WC run on YPd₄Ag (space group #216) finished: mean atomic volume = 17.2 Å^3/atom
rVV10 run on Nb₂S₃O (space group #6) finished: mean atomic volume = 18.9 Å^3/atom
OFR2 run on WNb₅C₆ (space group #187) finished: mean atomic volume = 11.3 Å^3/atom
GGA-PBEsol run on CoAlGe (space group P4/nmm), -1% biaxial strain in the (110) plane finished: mean atomic volume = 13.7 Å^3/atom
HISS run on SrCaY₂Au₄Zn₄ (space group #12), (001) in-plane biaxial strain of +1.2% finished: mean atomic volume = 23.0 Å^3/atom
MACE-MPA-0 (machine-learned potential) run on Mg3TiRh4 (space group P4/mmm) finished: mean atomic volume = 15.0 Å^3/atom
SOGGA run on PbFCl-type LaSeF (space group #129) finished: mean atomic volume = 19.7 Å^3/atom
r2SCAN meta-GGA run on α-Mg₂C₃, (001) in-plane biaxial strain of -3.6% finished: mean atomic volume = 12.1 Å^3/atom
DFT-LDA run on CuAu-I GaAlAs₂, P = 4 GPa finished: mean atomic volume = 21.3 Å^3/atom
r2SCAN meta-GGA run on NaMgAu2In2 (space group P-3m1) finished: mean atomic volume = 21.0 Å^3/atom
WC run on ZnAlAsS (space group R3m), -2.4% biaxial strain in the (0001) plane finished: mean atomic volume = 20.8 Å^3/atom
r2SCAN meta-GGA run on TiV2Mo (space group Fm-3m) finished: mean atomic volume = 14.6 Å^3/atom
HSE06 hybrid DFT run on MnFePt₄Ni₄ (space group #10) (remark: not the ground state) finished: mean atomic volume = 13.6 Å^3/atom
DFT-LDA run on SrAuIn2Ge (space group I4mm), +1% uniaxial strain along [110] finished: mean atomic volume = 23.5 Å^3/atom
PET-OMat-S (machine-learned potential) run on NbPd (space group #51) finished: mean atomic volume = 16.5 Å^3/atom
GGA-PBEsol run on Ge (space group #55) finished: mean atomic volume = 23.7 Å^3/atom; vs experiment: Ge (Fd-3m): volume = 22.63 Å³/atom (diffraction)
r2SCAN meta-GGA run on Pd₄Au₄Ge (space group #139) finished: mean atomic volume = 16.2 Å^3/atom
PET-OMAD-S (machine-learned potential) run on CoAl₃ (space group #63) finished: mean atomic volume = 13.4 Å^3/atom
r²SCAN+D3(BJ) run on fcc Cu, (110) in-plane biaxial strain of +1% finished: mean atomic volume = 11.3 Å^3/atom; vs experiment: unstrained Cu (Fm-3m): volume = 11.58 Å³/atom (diffraction)
PET-OMat-S (machine-learned potential) run on Hf₂AlC (space group #12) finished: mean atomic volume = 16.7 Å^3/atom
HSE06 hybrid DFT run on Rh₂ZnIn (space group #123), (110) in-plane biaxial strain of -1% finished: mean atomic volume = 14.7 Å^3/atom
HSE06 hybrid DFT run on Y₆C₃Se₂S (space group #12), P = 4.5 GPa finished: mean atomic volume = 18.9 Å^3/atom
SCAN+rVV10 run on LiZrRuBi (space group #216) finished: mean atomic volume = 17.1 Å^3/atom
rev-vdW-DF2 run on ReB₂ (space group #166), (10-10) in-plane biaxial strain of +1.6% finished: mean atomic volume = 9.1 Å^3/atom; vs experiment: unstrained ReB2 (P63/mmc): volume = 9.08 Å³/atom (diffraction)
vdW-DF3-opt1 run on Ba₂STe (space group #123) finished: mean atomic volume = 37.5 Å^3/atom
SCAN run on Rb2AuF (space group R-3m) finished: mean atomic volume = 29.8 Å^3/atom
r2SCAN meta-GGA run on LaPdSi (space group #109), uniaxial strain ε = +0.75% along [110] finished: mean atomic volume = 22.5 Å^3/atom
DFT-LDA run on Pb2Ti3O8 (space group C2/m), +1% biaxial strain in the (010) plane finished: mean atomic volume = 13.2 Å^3/atom
HISS run on antiperovskite La₃AlC finished: mean atomic volume = 28.7 Å^3/atom
HSE06 hybrid DFT run on Cs₂Rb₂TeHI (space group #44) finished: mean atomic volume = 45.3 Å^3/atom
r2SCAN meta-GGA run on Hf₂Si₃C₄Ge (space group #160), P = 6 GPa finished: mean atomic volume = 13.9 Å^3/atom
HSE06 hybrid DFT run on BaAg₂Se₂ (space group #139) finished: mean atomic volume = 25.2 Å^3/atom